Computed values

Calculations on Ga2 Hf1 Nb2 in P4/mbm with r2SCAN+SOC yield a volume of 17.4 A^3/atom. Calculations on Al2 S3 Se1 Te1 in Cm with HSE06+D3(BJ) yield a volume of 22.5 A^3/atom. Calculations on Bi1 Sb3 Se4 Te2 in Cm with PET-OMat-S+D3(BJ) (machine-learned potential) yield a volume of 28.7 A^3/atom. With DFT (LDA), we obtain for BaNiZnGe2 in F222 a volume of 19.1 A^3/atom. In experiments on Al2O3 (R-3c), the volume is 8.47 Å³/atom (diffraction). Calculations on Al2O3 in P21/c with r2SCAN+D3(BJ)-ATM yield a volume of 9.5 A^3/atom. Calculations on Al1 As4 Ga1 Si1 Zn1 in I-4 with DFT (LDA) yield a volume of 21.6 A^3/atom. Calculations on FeCoSi in P-3m1 with CHGNet 0.3.0 (machine-learned potential) yield a volume of 10.9 A^3/atom. With mBEEF, we obtain for Ge1 O3 Ta1 in C2 a volume of 15.8 A^3/atom.